Q: What does PET-OMat-S (machine-learned potential) give for WHfN₂ [P4/mmm, no. 123]?
A: The formation enthalpy is -0.81 eV per atom.

Q: What does LDA give for NiMnP [P6̄2m, no. 189] (-3.6% (0001) biaxial strain)?
A: The cell parameter a is 5.516 angstrom, the c-axis length is 3.477 angstrom, the density ρ is 7.863 g/cm³, the ⟨d_NN⟩ is 2.173 angstrom, the min. Mn–1NN distance is 2.280 angstrom and the longest Mn bond length in the first coordination shell is 2.643 angstrom.

Task: estimate the PBE result for SiO₂ [C2/c, no. 15] (+0.8% (010) biaxial strain).
Answer: cell parameter a 9.024 angstrom, unit-cell parameter b 5.015 angstrom, c-axis length 9.050 angstrom, density ρ 2.103 g/cm³, ⟨d_NN⟩ 1.632 angstrom and min. O–1NN distance 1.627 angstrom
As measured, unstrained SiO2 (hexagonal quartz-like) has a density of 2.65 g/cm³.

Q: What does HSE06@PBE give for RbI [Fm-3m] (on the lattice of KI)?
A: The computed direct band gap is 5.028 eV.
When unstrained RbI (rocksalt, Fm-3m) is measured, the band gap is 6.1 eV.

Q: What does PBEsol give for Sn₂Mg₃CdO₈ [Imm2, no. 44] (remark: doubtful)?
A: The hole conductivity effective mass (directional harmonic mean) is 2.312 m_e.

Task: estimate the r2SCAN result for L12 Ni₃Al.
Answer: average volume per atom 11.0 Å³ per atom

Q: What does LDA give for corundum (Al₂O₃) (under 15 GPa)?
A: The computed band-gap energy is 6.64 eV.
Experimentally, Al2O3 (R-3c) at ambient pressure has a band gap of 8.8 eV.

Task: estimate the MACE-MPA-0 (machine-learned potential) result for Al₉NbTa₂ [Fmmm, no. 69].
Answer: average volume per atom 15.3 Å³ per atom

Q: What does PBE give for PtTaS₂Se₂ [P3̄m1, no. 164]?
A: The N(E) within ~0.2 eV of E_F is 0.337 states/eV per atom.

Task: estimate the r2SCAN result for LiNiRhO4 [Imma].
Answer: computed gap between occupied and unoccupied bands at the sampled k-points (may overestimate the band gap, reported as 0 below 0.1 eV) 0.00 eV

Q: What does LDA give for Zn₂CdMgTe₄ [Cm, no. 8] (+2.25% (001) biaxial strain)?
A: The hole conductivity effective mass (directional harmonic mean) is 0.177 m_e.

Task: estimate the PBE+U result for EuBa₂Br₆ [P4₂/mnm, no. 136].
Answer: largest local magnetic moment (spin contribution) 6.740 μB